First-principles data

When SrSc<sub>3</sub>As<sub>3</sub> in C2/m is calculated with DFT-r2SCAN, the cell volume per atom is 23.7 Å³/atom.

When PtSeO<sub>5</sub> in P2<sub>1</sub>/c is calculated with r2SCAN+rVV10, the cell volume per atom is 10.5 Å³/atom.

We ran r2SCAN+U+rVV10 on CrSn2O6 in P42/mnm and found that its cell volume per atom is 11.1 Å³/atom.

When SrCaMoTe<sub>4</sub> in P2/m is calculated with DFT-r2SCAN, the cell volume per atom is 32.5 Å³/atom.

When LaSc<sub>3</sub>O<sub>6</sub> in P2<sub>1</sub>2<sub>1</sub>2<sub>1</sub> is calculated with DFT-r2SCAN, the cell volume per atom is 12.9 Å³/atom.

When In<sub>3</sub>O<sub>5</sub> in P-1 is calculated with DFT-r2SCAN, the cell volume per atom is 13.4 Å³/atom.

We ran DFT-r2SCAN on B3 AgBr and found that its cell volume per atom is 30.5 Å³/atom. Experiment gives AgBr (Fm-3m) a volume of 24.04 Å³/atom (diffraction).

We ran DFT-HSE06 on NaMn<sub>3</sub>AlO<sub>8</sub> in P-1 and found that its cell volume per atom is 10.2 Å³/atom.

When CoPd<sub>5</sub>Ge<sub>3</sub> in Pmm2 is calculated with DFT-r2SCAN, the cell volume per atom is 14.7 Å³/atom.

When In<sub>2</sub>Hf<sub>2</sub>(Se<sub>2</sub>)(P<sub>2</sub>Se<sub>6</sub>)Se<sub>4</sub> in P-1 is calculated with r2SCAN+rVV10, the cell volume per atom is 25.8 Å³/atom.

When Ag<sub>3</sub>VO<sub>4</sub> in Pnma (spin-paired calculation) is calculated with DFT-r2SCAN, the cell volume per atom is 15.1 Å³/atom. Experimentally, Ag3VO4 (C2/c) has a volume of 14.58 Å³/atom (100 K, diffraction).

When Bi<sub>2</sub>B<sub>9</sub>SeS<sub>8</sub> in P-3m1 is calculated with r2SCAN+rVV10, the cell volume per atom is 17.4 Å³/atom.

We ran r2SCAN+rVV10 on SiTe<sub>4</sub> in C2/m (spin-paired calculation) and found that its cell volume per atom is 33.1 Å³/atom.

When Cs<sub>2</sub>Cu<sub>3</sub>TiF<sub>12</sub> in R-3m is calculated with r2SCAN+U, the cell volume per atom is 16.0 Å³/atom.

When MnScF<sub>6</sub> in C2/c is calculated with r2SCAN+U, the cell volume per atom is 13.7 Å³/atom.

When Mn<sub>3</sub>P<sub>2</sub> in P4<sub>2</sub>/mcm is calculated with r2SCAN+rVV10, the cell volume per atom is 17.8 Å³/atom.

When Li<sub>4</sub>Mg<sub>2</sub>CdNb<sub>2</sub>S<sub>9</sub> in C2/m is calculated with DFT-r2SCAN, the cell volume per atom is 17.7 Å³/atom.

When SrMnSiO<sub>5</sub> in Pnma is calculated with r2SCAN+U, the cell volume per atom is 10.8 Å³/atom.

When TaMo<sub>2</sub>C<sub>2</sub> in R-3m is calculated with DFT-r2SCAN, the cell volume per atom is 11.9 Å³/atom.

When B2S3 in Cc is calculated with DFT-r2SCAN, the cell volume per atom is 39.0 Å³/atom. Experimentally, B2S3 (P21/c) has a volume of 20.04 Å³/atom (diffraction).

When Sr<sub>4</sub>HfSiO<sub>8</sub> in Cmmm is calculated with DFT-r2SCAN, the cell volume per atom is 13.4 Å³/atom.

When BaGa4 in I4/mmm is calculated with DFT-r2SCAN, the cell volume per atom is 22.4 Å³/atom. In the lab, BaGa4 (I4/mmm) shows a volume of 22.48 Å³/atom (diffraction).

When CoRuO<sub>2</sub>(BO<sub>3</sub>) in P-3 is calculated with r2SCAN+U, the cell volume per atom is 9.7 Å³/atom.

When CoGa<sub>2</sub>Al in Cmcm is calculated with DFT-r2SCAN, the cell volume per atom is 13.9 Å³/atom.